Computed values

trigonal Tl₃Mg₂CoF₉ (P3̄m1)
functional: r2SCAN+U
V/N: 13.8 A^3/atom

tetragonal MnZn₂ (I4/mmm)
functional: DFT (r2SCAN)
ε2^inter(3 eV): 11
ε2^inter(5 eV): 8.9

cubic HfO₂ (Fm3̄m)
functional: hybrid DFT (HSE06)
calculated Eg (direct): 5.41 eV
bandgap calculated with spin–orbit coupling (SOC): 5.42 eV
calculated lowest direct energy gap with spin–orbit effects: 5.42 eV
measured: HfO2 (monoclinic, P21/c): smallest direct gap 5.61 eV (powder, 300 K, diffuse reflectance); HfO2 (phase not stated): band gap 5.6 eV

hexagonal LaAgSi (P6̄m2)
functional: DFT (r2SCAN)
V/N: 23.8 A^3/atom